DFT results

YRu2GeC [Cmcm] by HSE06 => mean atomic volume 15.4 Å³ per atom
Cu4IrTi [F-43m] by r²SCAN+rVV10+SOC => mean atomic volume 12.3 Å³ per atom
Al3InBP5 [Cm] by HSE06 => mean atomic volume 19.3 Å³ per atom
HfSn3SSe7 [Cm] by r²SCAN+rVV10 => mean atomic volume 25.9 Å³ per atom
Sc2Te3 [Fddd], at p = 1 GPa by PBEsol => mean atomic volume 27.9 Å³ per atom; vs experiment: Sc2Te3 (Fddd) at ambient pressure: volume = 29.41 Å³/atom (298 K, diffraction)
NiIrMo2Si2 [F-43m], at p = 8 GPa by PBEsol => mean atomic volume 14.7 Å³ per atom
La3Mn2N3P2 [I4/mmm] by r2SCAN => mean atomic volume 15.7 Å³ per atom
Kr [Fm-3m] by PET-MAD-S 1.6+D3(BJ) (machine-learned potential) => mean atomic volume 47.1 Å³ per atom